Calculated properties

We ran DFT-PBEsol on Sc₂ZnSeS₃ (space group #8) and found that its volume per atom is 25 Å^3/atom.

When In5P2As2Sb (space group Cm) (-0.8% uniaxial strain along [100]) is calculated with optPBE-vdW, the volume per atom is 30 Å^3/atom.

We ran DFT-PBEsol on two-layer pseudowollastonite (CaSiO3) (space group C2/c) (-1.2% uniaxial strain along [001]) and found that its volume per atom is 13 Å^3/atom. As measured, unstrained CaSiO3 (C2/c) has a volume of 13.27 Å³/atom (diffraction).

When MgCu2GeSe4 (space group I-42m) (-3% uniaxial strain along [001]) is calculated with PET-OMat-S (machine-learned potential), the volume per atom is 23 Å^3/atom.

When ordered Al₀.₆₂₅In₀.₃₇₅ (space group #38) is calculated with mBEEF, the volume per atom is 21 Å^3/atom.

We ran DFT (r2SCAN) on Cu₃Ti₂Ca (space group #123) (remark: doubtful) and found that its volume per atom is 17 Å^3/atom.

We ran PET-OMat-S (machine-learned potential) on CdIn2SiN4 (space group I-42m) and found that its volume per atom is 14 Å^3/atom.

When TiCd2Sn (space group P4/mmm) is calculated with DFT (LDA), the volume per atom is 19 Å^3/atom.

We ran DFT (LDA) on Cd₃Au₂ (space group #164) and found that its volume per atom is 20 Å^3/atom.

When cubic rhenium(VI) oxide (+1% uniaxial strain along [111]) is calculated with DFT (r2SCAN), the volume per atom is 13 Å^3/atom. Experiment gives unstrained ReO3 (Pm-3m) a volume of 13.02 Å³/atom (diffraction).

When Ga₄ZnP₄S (space group #160) (+0.5% biaxial strain in the (11-20) plane) is calculated with DFT-PBEsol, the volume per atom is 20 Å^3/atom.

We ran DFT (r2SCAN) on MnFe (space group Pmmn) and found that its volume per atom is 10 Å^3/atom.

When lithium hydroselenide (space group #40) is calculated with DFT (r2SCAN), the volume per atom is 18 Å^3/atom.

When ZnMg₅O₆ (space group #115) (at 3 GPa) is calculated with PET-OMAD-S (machine-learned potential), the volume per atom is 14 Å^3/atom.

When SnFBr (space group C2/m) is calculated with DFT (LDA), the volume per atom is 20 Å^3/atom.

We ran PBEsol+D3(BJ) on chalcopyrite silver gallium ditelluride and found that its volume per atom is 29 Å^3/atom. As measured, it has a volume of 29.51 Å³/atom (diffraction).

We ran optB86b-vdW on wolframite-type scandium orthoniobate (space group #13) and found that its volume per atom is 12 Å^3/atom.

When Al₂GaP₃ (space group #156) is calculated with AM05, the volume per atom is 20 Å^3/atom.

When TiSiC₂ (space group #115) is calculated with DFT (r2SCAN), the volume per atom is 12 Å^3/atom.

When Cd₂Li₂RbKO₄ (space group #8) is calculated with r²SCAN-L, the volume per atom is 15 Å^3/atom.

We ran hybrid DFT (HSE06) on BeZnCdTe3 (space group Cc) and found that its volume per atom is 28 Å^3/atom.

When ZnCd₂F₆ (space group #164) is calculated with hybrid DFT (HSE06), the volume per atom is 12 Å^3/atom.

We ran DFT-PBEsol on MgCdSSe (space group #160) (-0.75% biaxial strain in the (0001) plane) and found that its volume per atom is 25 Å^3/atom.

When Co₂KP₂ (space group #139) is calculated with DFT-PBEsol, the volume per atom is 17 Å^3/atom.